crystal & symmetry & method & result & measured \\
\hline
AgSe & Pbca & r²SCAN & magnetization M 0.00 μ_B/atom & - \\
cubic BaZrO3 & Pm-3m & r²SCAN & mean atomic volume 14.9 Å^3/atom & volume = 14.73 Å³/atom (diffraction) \\